Calculated properties

1. W2SSe3 in P3m1, -0.75% uniaxial strain along [1-100]: rVV10 elastic strain energy 0.749 meV/atom, σ (uniaxial, tension positive) -1.376 GPa
2. monoclinic ordered NiSi0.25Ge0.75 in Pm, #6, +2% uniaxial deformation along [010]: r2SCAN density of states within about 0.2 eV of the Fermi energy 0.266 states/eV per atom, elastic strain energy 2.126 meV/atom, σ (uniaxial, tension positive) 2.410 GPa
3. tetragonal Mg2CdSnO4 in P4mm, #99: PBE0@PBE computed minimum direct band gap 2.847 eV
4. orthorhombic PbCaTi2O6 in Cmcm, #63: LAK enthalpy of formation -3.1 eV atom⁻¹
5. GaScN2 in P-6m2: r2SCAN computed minimum direct band gap 0.839 eV
6. orthorhombic TiTa2MoAl8 in Imm2, #44: PET-OMAD-S (machine-learned potential) Hill-averaged shear modulus GH 65.02 GPa, polycrystalline Young's modulus (Hill) 166.8 GPa
7. high-temperature clinoenstatite (MgSiO3) in C2/c, +2% uniaxial strain along [010], other dimensions held: LDA computed band-gap energy 4.5 eV [observed: unstrained MgSiO3 (enstatite, Pbca): band gap 8.8 eV (300 K, normal-incidence specular reflectance)]
8. trigonal Y2GaAl3N6 in P3m1, #156: LDA C13 101.2 GPa, C33 489.1 GPa, C44 109.7 GPa, polycrystalline Poisson's ratio ν (Hill average) 0.278, speed of sound (longitudinal, polycrystalline) 8.184 km/s, S-wave velocity of the polycrystalline material 4.535 km/s
9. γ-TiCu in P4/nmm, #129, -0.8% uniaxial deformation along [100]: EAM (force field) elastic strain energy 0.022 meV/atom, σ (uniaxial, tension positive) -0.142 GPa
10. ScTeCl, sheet: r2SCAN+rVV10 computed minimum direct band gap 2.385 eV
11. ReSeTe in P63mc: PBE+D3(BJ) C33 67.55 GPa, C44 26.58 GPa, polycrystalline Poisson's ratio ν (Hill average) 0.226
12. orthorhombic Ag5AuSn2 in Amm2, #38: PET-OMat-S (machine-learned potential) enthalpy of formation 0.0 eV atom⁻¹
13. cubic PbSrTi2O6 in Fm-3m, #225, same cell size and shape as BaSrTi2O6: LDA polycrystalline Poisson's ratio ν (Hill average) 0.255, speed of sound (longitudinal, polycrystalline) 6.905 km/s, S-wave velocity of the polycrystalline material 3.959 km/s, Debye temperature ΘD from the average sound velocity 572.8 K
14. rock-salt HfN in Fm-3m, -2.4% biaxial strain in the (001) plane: optB88-vdW (remark: without LO-TO splitting) top zone-centre optical mode 566 cm^-1
15. tetragonal Cs2SnICl5 in I4mm, #107, (100) biaxial strain, ε = +1.5%: HSE06@PBE computed minimum direct band gap 2.702 eV
16. monoclinic silica in Cc, #9, -4.5% uniaxial deformation along [100]: non-SCC DFTB (tight binding) (remark: doubtful) mean atomic volume 14 Å³/atom [observed: unstrained SiO2 (Cc): volume 14.74 Å³/atom (diffraction)]
17. rhombohedral ordered Hf0.5Zr0.5C in R-3m, #166: PET-OMAD-S (machine-learned potential) mean atomic volume 12 Å³/atom
18. tetragonal ordered In0.5Al0.5P in P-4m2, #115, (001) biaxial strain, ε = +1%: PBEsol out-of-plane strain ε⊥ for the (001) orientation -1.121 %
19. Ga2Sb2SeS2Te3, 2D sheet: PBEsol (remark: doubtful) D(EF) 0.407 states/eV per atom
20. orthorhombic WTiSi2 in Pmc2_1, #26: PET-OMat-S (machine-learned potential) (remark: without LO-TO splitting) top zone-centre optical mode 436 cm^-1
21. SnC5Si2 in P3m1: PBE enthalpy of formation 0.8 eV atom⁻¹
22. tetragonal potassium orthovanadate in I-42m, #121: PBEsol a-axis length 5.548 angstrom, lattice parameter c 10.27 angstrom, calculated density 2.441 g/cm^3, mean NN distance 2.057 angstrom [observed: a = 5.93, c = 8.11 Å (diffraction)]
23. hexagonal Cu6CSe in P-6m2, #187: r2SCAN (remark: doubtful: it includes the strain energy of another functional's geometry) enthalpy of formation 0.5 eV atom⁻¹
24. Sc5N4P in R-3m, +3% biaxial strain in the (11-20) plane: MACE-MPA-0 (machine-learned potential) elastic strain energy 23.03 meV/atom, ⟨σ∥⟩ (tension positive) 9.138 GPa
25. HfZrTi2NbN5 in Imm2: vdW-DF-cx density of states within about 0.2 eV of the Fermi energy 0.409 states/eV per atom
26. ScAlNb2O8 in C222, +3.6% biaxial strain in the (010) plane: PBEsol (remark: doubtful) harmonic average of the effective mass of holes over crystal directions 2.019 m_e
27. WGeSi in Cmcm, +2% biaxial strain in the (010) plane, other dimensions held: PBE elastic strain energy 15.52 meV/atom, ⟨σ∥⟩ (tension positive) 8.719 GPa
28. lithium fluoride, under an applied pressure of 7.5 GPa: GW (G₀W₀@PBE) computed band-gap energy 14.6 eV [observed: LiF (Fm-3m) at ambient pressure: band gap 13.7 eV (single crystal, direct)]
29. orthorhombic WNbSiGe in Pmm2, #25: PBE density of states within about 0.2 eV of the Fermi energy 0.507 states/eV per atom
30. monoclinic CoNiGeO4 in C2/m, #12: PBE+U maximum site-projected spin moment 2.720 μ_B
31. rhombohedral platinum monogermanide in R-3m, #166: PBE computed band-gap energy 0.0 eV [observed: PtGe (phase not stated): band gap 0 eV (a metal, no gap)]
32. tetragonal CoNiSi4 in P4/mmm, #123: PBE lowest Γ-point phonon frequency excluding acoustic modes (imaginary reported as negative) 173.1 cm^-1